DFT results

At the HSE06 level, hexagonal Ni3InSn2 (space group P6/mmm) (remark: doubtful: it includes the strain energy of another functional's geometry) shows a ΔHf of -0.33 eV atom⁻¹. According to SOGGA, In2Al5GaTe4S4 (space group Cm) (+3.6% biaxial strain in the (100) plane) has a theoretical minimum direct energy gap of 0.229 eV. At the OFR2 level, BaFeSbO6 (space group P312) (spins ferromagnetic) shows a largest on-site spin moment of 2.286 Bohr magnetons. According to HSE06, hexagonal Mo4AuGeC2 (space group P-6m2) has a ΔHf of -0.01 eV atom⁻¹. At the HSE06 level, SrPb5Se6 (space group C2/m) shows a ΔHf of -0.88 eV atom⁻¹. According to r2SCAN+D3(BJ), Ge3SSe3Te2 (space group P3m1) has a lattice constant a of 3.611 angstrom, a c-axis lattice parameter of 19.05 angstrom, a calculated density of 5.728 g/cm3, a mean distance to the closest neighbouring atom of 2.593 angstrom, a distance from germanium to the closest atom in its first coordination shell of 2.483 angstrom and a maximum distance from Ge to its first-shell neighbors of 2.558 angstrom. According to r2SCAN, monoclinic Ag2ZnSiS4 (space group Pc) (+1% uniaxial strain along [001]) has a harmonic mean of the directional hole effective masses of 0.923 m_e, a ΔE vs. the undeformed cell of 0.330 meV atom⁻¹ and a uniaxial stress (+ tensile, − compressive) of 0.546 GPa. Measurements on Bi2Se2Te (R-3m) find a volume of 29.43 Å³/atom (diffraction). According to r2SCAN+D3(BJ), rhombohedral Bi2Se2Te (space group R3m) has a volume of 30.8 Å3/atom. According to r2SCAN+SOC, tetragonal BaZnCd6 (space group P4/mmm) (+2% biaxial strain in the (110) plane, other dimensions held) has an average DOS within approximately ±0.2 eV of the Fermi level of 0.467 states/eV per atom. According to PBEsol, hexagonal Zr5BSn3 (space group P63/mcm) (-0.5% uniaxial strain along [1-100]) has a volume of 19.8 Å3/atom. According to r2SCAN, cubic H8N2ClF (space group F-43m) (at 7.5 GPa) has a conduction-band effective mass of 0.43 m_e. According to HSE06, tetragonal AgAlPbSe4 (space group I-4) has a ΔHf of -0.49 eV atom⁻¹. According to PET-OMAD-S (machine-learned potential), orthorhombic Ba2CuO3 (space group Immm) (-2.4% biaxial strain in the (001) plane) has a volume of 16.2 Å3/atom. According to r2SCAN, rhombohedral RbIF6 (space group R-3m) has a harmonic mean of the directional hole effective masses of 3.511 m_e and a median optical transition energy E_med of 8.505 eV. At the PET-OMAD-S+D3(BJ) (machine-learned potential) level, 2H delafossite YCuO2 (+1.2% biaxial strain in the (10-10) plane) shows a ΔE vs. the undeformed cell of 3.627 meV atom⁻¹ and a mean in-plane normal stress in the tension-positive convention of 3.181 GPa. At the PBEsol level, cubic PdNi4Ag (space group F-43m) (on the lattice of PdCu4Ag) shows an average DOS within approximately ±0.2 eV of the Fermi level of 1.694 states/eV per atom and a largest on-site spin moment of 0.007 Bohr magnetons.